Computed values

| Crystal | Space group | Method | Result | measured |
|---|---|---|---|---|
| Hg<sub>4</sub>MnSe<sub>5</sub> | I-4 | r2SCAN+rVV10 | largest spin magnetic moment in an atom-centered sphere 4.24 μ_B | - |
| Ag4Ga | I4/m | DFT (r2SCAN) | average imaginary part of the interband relative permittivity (800–2500 nm) 38 | - |
| K₂Y₂USe₆ | C2/m, monoclinic | r2SCAN+rVV10 | largest spin magnetic moment in an atom-centered sphere 2.00 μ_B | - |
| eskolaite (Cr<sub>2</sub>O<sub>3</sub>) | - | hybrid DFT (HSE06) | computed minimum direct band gap 4.56 eV | Cr2O3 (corundum, R-3c): smallest direct gap = 3.2 eV (film, 300 K, UV-Vis-IR absorption) |
| Na<sub>2</sub>TlSbCl<sub>6</sub> | R3 | r2SCAN+rVV10 | basal-plane hole effective mass 1.7 m_0; m<sub>h</sub>* along c 1.8 m_0 | - |
| Zr2RuPdSb2 | I-42d | DFT (r2SCAN) | magnitude of e²qQ/h at the Ru site 6.60 MHz; frequency of the uppermost Ru NQR line 1.98 MHz; zz component of the Sb electric-field-gradient tensor in its principal axis system -5.46 ×10²¹ V/m²; η<sub>Q</sub>(Sb) 0.80; magnitude of e²qQ/h at the Sb site 71.6 MHz; frequency of the uppermost Sb NQR line 19.6 MHz | - |
| In<sub>2</sub>S | P31m | r2SCAN+rVV10 | R at λ = 450 nm 53 %; R at λ = 550 nm 53 %; R at λ = 633 nm 55 %; R at λ = 650 nm 55 % | - |
| Na<sub>5</sub>Cu<sub>3</sub>(PO<sub>4</sub>)<sub>4</sub> | P-1 | DFT (r2SCAN) | current spin polarisation P -100 % | - |
| RbLiBeF<sub>4</sub> | P6<sub>3</sub> | r2SCAN+SOC | spin-splitting energy ΔE (VB) 21 meV; spin splitting Δ<sub>CB</sub> 0.00 meV | - |
| VSbF<sub>5</sub> | C2/c | r2SCAN+U | modulus of rigidity 14.1 GPa; Young's modulus 37.8 GPa; Poisson's ratio 0.34; mass per unit volume 4.17 g/cc; bulk modulus of elasticity 32.9 GPa; universal anisotropy index (5G_V/G<sub>R</sub> + K<sub>V</sub>/K<sub>R</sub> − 6) 17 | - |
| Ba6RuAg | P-31c | DFT (r2SCAN) | distance between the nearest barium and ruthenium atoms 3.02 Å; distance between the nearest barium and silver atoms 3.40 Å | - |
| Ba<sub>2</sub>BiAs<sub>2</sub> | Immm | r2SCAN+rVV10 | imaginary part of the interband dielectric function at 0.5 eV 9.1; imaginary part of the interband dielectric function at 0.75 eV 7.7; imaginary part of the interband dielectric function at 1 eV 11; imaginary part of the interband dielectric function at 1.25 eV 17; imaginary part of the interband dielectric function at 1.5 eV 14; imaginary part of the interband dielectric function at 2 eV 10 | - |